With r²SCAN, we obtain for Li9NS3 (space group No. 221) a r2SCAN-calculated gap in the absence of spin-orbit effects of 2.95 eV.

With r²SCAN, we obtain for AgAlSiO4 (space group No. 82) a r2SCAN-calculated gap in the absence of spin-orbit effects of 2.74 eV.

Calculations on Ba2O(OH)2 (space group C2/m) with r²SCAN yield a r2SCAN-calculated gap in the absence of spin-orbit effects of 3.38 eV.

Calculations on Hf2(PO4)2(SO4) (space group Cc) with r²SCAN yield a r2SCAN-calculated gap in the absence of spin-orbit effects of 5.66 eV.

With r²SCAN, we obtain for BaCl2F8 (space group No. 82) a r2SCAN-calculated gap in the absence of spin-orbit effects of 3.97 eV.

With r²SCAN, we obtain for LiAgIn2Se4 (space group No. 82) a r2SCAN-calculated gap in the absence of spin-orbit effects of 1.31 eV.

With r²SCAN, we obtain for Cs2TlAg3Cl6 (space group No. 123) a r2SCAN-calculated gap in the absence of spin-orbit effects of 1.10 eV.

With r²SCAN, we obtain for Ba4PdRe2O12 (space group C2/m) a r2SCAN-calculated gap in the absence of spin-orbit effects of 1.45 eV.

With r²SCAN, we obtain for calcium magnesium metasilicate (space group No. 15) a r2SCAN-calculated gap in the absence of spin-orbit effects of 5.25 eV.

With r²SCAN, we obtain for ordered InTe0.75Se0.25 (space group No. 31) a r2SCAN-calculated gap in the absence of spin-orbit effects of 0.20 eV.

With r²SCAN, we obtain for NaCa2Cl5 (space group No. 63) a r2SCAN-calculated gap in the absence of spin-orbit effects of 6.03 eV.

Calculations on CsOH·3H2O (space group P21/c) with r²SCAN yield a r2SCAN-calculated gap in the absence of spin-orbit effects of 5.44 eV.

With r²SCAN, we obtain for Cd4ZnS5 (space group R3m) a r2SCAN-calculated gap in the absence of spin-orbit effects of 1.62 eV.

Calculations on Ba2AlS4 (space group P-1) with r²SCAN yield a r2SCAN-calculated gap in the absence of spin-orbit effects of 2.13 eV.

With r²SCAN, we obtain for C20H19F (space group No. 2) a r2SCAN-calculated gap in the absence of spin-orbit effects of 3.16 eV.

With r²SCAN, we obtain for RaHfTeO6 (space group No. 163) a r2SCAN-calculated gap in the absence of spin-orbit effects of 3.35 eV.

Calculations on scheelite-type zirconium silicate with r²SCAN yield a r2SCAN-calculated gap in the absence of spin-orbit effects of 4.75 eV. Experiment gives ZrSiO4 (body-centred tetragonal, I41/amd) a band gap of 6.5 eV (approximate experimental value).

Calculations on RbLaBeSe3 (space group No. 63) with r²SCAN yield a r2SCAN-calculated gap in the absence of spin-orbit effects of 2.70 eV.

With r²SCAN, we obtain for SrLaAsSe (space group No. 160) a r2SCAN-calculated gap in the absence of spin-orbit effects of 1.14 eV.

Calculations on cesium astatide (space group No. 221) with r²SCAN yield a r2SCAN-calculated gap in the absence of spin-orbit effects of 3.65 eV.

With r²SCAN, we obtain for Ba4Sb6O19 (space group I23) a r2SCAN-calculated gap in the absence of spin-orbit effects of 1.86 eV.

With r²SCAN, we obtain for C6H7NS (space group Pc) a r2SCAN-calculated gap in the absence of spin-orbit effects of 2.95 eV.

With r²SCAN, we obtain for HgThCl6 (space group No. 148) a r2SCAN-calculated gap in the absence of spin-orbit effects of 3.18 eV.

Calculations on C16H12Ca3N2O16 (space group No. 2) with r²SCAN yield a r2SCAN-calculated gap in the absence of spin-orbit effects of 3.27 eV.

With r²SCAN, we obtain for Sr3CaTc2N6 (space group P-3m1) a r2SCAN-calculated gap in the absence of spin-orbit effects of 1.32 eV.

Calculations on KCaBO3 (space group No. 194) with r²SCAN yield a r2SCAN-calculated gap in the absence of spin-orbit effects of 4.09 eV.

Calculations on β-potassium silanide with r²SCAN yield a r2SCAN-calculated gap in the absence of spin-orbit effects of 2.70 eV.

Calculations on In3SBr7 (space group No. 156) with r²SCAN yield a r2SCAN-calculated gap in the absence of spin-orbit effects of 2.73 eV.

With r²SCAN, we obtain for C12H9ClN4O3 (space group No. 9) a r2SCAN-calculated gap in the absence of spin-orbit effects of 2.17 eV.

Calculations on La2CuP2O (space group No. 12) with r²SCAN yield a r2SCAN-calculated gap in the absence of spin-orbit effects of 0.07 eV.

With r²SCAN, we obtain for LiCaBiF6 (space group No. 163) a r2SCAN-calculated gap in the absence of spin-orbit effects of 5.68 eV.

Calculations on silver fluoride (space group No. 194) with r²SCAN yield a r2SCAN-calculated gap in the absence of spin-orbit effects of 0.23 eV. Measurements on AgF (Fm-3m) find a band gap of 2.8 eV (4.8 K).